First-principles data

NiLaGe [P6₃/mmc], neutral Ni vacancy, 24-atom supercell, referenced to the pure elements; DFT-HSE06 (remark: doubtful: it includes the strain energy of another functional's geometry); defect formation energy: 0.9 eV
MgTa2O6 [P42/mnm], Ni substituting for Mg, 1 in 4; DFT-HSE06; computed largest gap near E_F: 4.423 eV; computed gap between the highest occupied and lowest unoccupied levels: 4.423 eV; M_tot per cell: 2 μB; largest atomic spin magnetic moment: 1.759 μB [experiment: undoped MgTa2O6 (P42/mnm): band gap 4.28 eV (absorption edge in optical transmission)]
NbMg₂Ca₃O₆ [C2]; SCAN; D(E) averaged from about 0.4 eV below to about 0.4 eV above E_F: 0.388 states/eV per atom
Mg2FeRh4Ge [P4/mmm], neutral Fe vacancy, 32-atom cell; DFT-PBEsol; D(E) averaged from about 0.4 eV below to about 0.4 eV above E_F: 0.438 states/eV per atom; spin polarization near the Fermi level: 9.42 %; M_tot per cell: 13.03 μB; largest atomic spin magnetic moment: 3.282 μB
In₄Pd₄Mg₅ [I4/m], (101) facet, 9.9 Å thin film; HISS; computed energy gap: 0.0 eV
BiCuBa₂O₆ [I4/mmm], Au on the Cu site, sublattice concentration 1/4; DFT-PBEsol; lattice parameter a: 5.918 Å; c: 8.110 Å; average nearest-neighbor distance at the 6-coordinate dopant site: 2.020 Å; change in cell volume per atom: 3.272 %
InAu₁₂Pd₃ [P4/mmm]; MS1; D(E) averaged from about 0.4 eV below to about 0.4 eV above E_F: 0.330 states/eV per atom
ordered ScSe₀.₈S₀.₂ [Immm], neutral Sc vacancy (site 3 of 3), 30 atoms per supercell; HSE12s; D(E) averaged from about 0.4 eV below to about 0.4 eV above E_F: 0.454 states/eV per atom
Sn₄Se₃STe₄ [Cm]; DFT-r2SCAN (remark: doubtful: it includes the strain energy of another functional's geometry); mixing energy relative to SnSTe and SnSeTe in the P21/m structure: 0.564 meV/atom
RbCsH₂Cl₄ [I422], (100) facet, 14.3 Å thin film; DFT-HSE06; IP: 7.7 eV
HgCaO₂ [P6₃/mmc]; SOGGA; hole effective mass (harmonic mean over directions): 1.179 m₀
In7P2Sb5 [P1], neutral P vacancy (site 1 of 2), 28-atom cell, from the pure elements; DFT-r2SCAN; defect formation energy: 2.5 eV
CrV₄Ti [C2/m], (010) facet, 10.4 Å thin film; DFT-r2SCAN; computed energy gap: 0.0 eV
NiMoSrP₂ [I4̄m2], neutral Sr vacancy, 25 atoms per supercell; DFT-HSE06; D(E) averaged from about 0.4 eV below to about 0.4 eV above E_F: 0.392 states/eV per atom
Ca2PtO4 [Cmmm], neutral Ca vacancy, 28-atom cell; r2SCAN+D3(BJ); M_tot per cell: 1.925 μB; largest atomic spin magnetic moment: 0.189 μB
CsMgTlCl6 [P312]; r2SCAN+SOC; effective mass of electrons: 1.16 m₀
CaMg₂N₂ (calcium magnesium nitride) [P3̄m1], Ge on the N site, sublattice concentration 1/18; DFT-r2SCAN; lattice parameter a: 3.582 Å; c: 6.154 Å; average nearest-neighbor distance at the 4-coordinate dopant site: 2.492 Å; change in cell volume per atom: 4.543 %
AlIn₅Sb₆ [P4̄m2], neutral Sb vacancy (site 3 of 3), 24-atom supercell, referenced to the pure elements; DFT-HSE06 (remark: doubtful: it includes the strain energy of another functional's geometry); defect formation energy: 2.9 eV
NbTiZrN₃ [I4mm], neutral Nb vacancy, 30-atom supercell, referenced to the pure elements; DFT (LDA) (remark: doubtful: it includes the strain energy of another functional's geometry); defect formation energy: 1.8 eV
Sr2Au4AgSn3 [P-4m2], neutral Au-on-Sn antisite (4-fold site), 30-atom cell; DFT-r2SCAN; mean outward relaxation of the nearest neighbours around the defect: 0.066 Å; greatest distance moved by any host atom: 0.113 Å
PtMg₂ [I4/mcm], (101) facet, 14.7 Å thin film; DFT-r2SCAN; γ_surf: 1.2 J/m^2
Al₃Cu₂NiIr₂ [Cmm2], neutral N in an interstitial position, 32-atom supercell, referenced to the pure elements; TM (remark: doubtful: it includes the strain energy of another functional's geometry); defect formation energy: 1.3 eV
Cu₅Ni₂Pt [I4/mmm], (100) facet, 9.0 Å thin film; DFT-HSE06; computed energy gap: 0.0 eV
IrBa₂O₆ [P6₃mc]; OFR2; D(E) averaged from about 0.4 eV below to about 0.4 eV above E_F: 0.618 states/eV per atom
Sn₂SrCs₂S₄ [C2/m], (110) facet, 7.9 Å thin film; BLYP (remark: doubtful: it includes the strain energy of another functional's geometry); γ_surf: 0.1 J/m^2
FeRhCaAsP [C2]; optB86b-vdW (remark: doubtful: it includes the strain energy of another functional's geometry); mixing energy relative to CaRhFeP₂ and CaRhFeAs₂ in the I4̄m2 structure: -0.991 meV/atom
AlScY₆N₈ [P2/m], neutral Y vacancy (site 3 of 4), 32 atoms per supercell; DFT-PBEsol; computed largest gap near E_F: 0.604 eV; computed gap between the highest occupied and lowest unoccupied levels: 0.000 eV
CuIr₃La₄ [Pmm2], neutral Cu-on-Ir antisite (site 2 of 3), 32-atom supercell, referenced to the pure elements; DFT-HSE06 (remark: doubtful: it includes the strain energy of another functional's geometry); defect formation energy: 0.7 eV
Al₂Cu₄Zr₃ [C2/m]; MACE-MPA-0 (machine-learned potential); G_H: 46.75 GPa; Hill-averaged Young's modulus: 122.2 GPa; ν_H: 0.307; polycrystalline longitudinal sound velocity: 5.056 km/s; polycrystalline transverse sound velocity: 2.670 km/s; Debye temperature from elastic constants: 350.0 K
Co₂La₃Si₂N₃ [I4/mmm]; DFT-r2SCAN; formation enthalpy: -1.2 eV per atom
PbO2 [Pnma], S substituting for O (4-fold site), 12.5% S; WC (remark: doubtful: the average over energy may be far from the value at the Fermi level itself, and can even change the other way); D(E) averaged from about 0.4 eV below to about 0.4 eV above E_F: 0.170 states/eV per atom
TlAu3O6 [C2/m], Mn substituting for Au (site 2 of 2), 1 in 9; AK13; computed largest gap near E_F: 1.174 eV; computed gap between the highest occupied and lowest unoccupied levels: 1.174 eV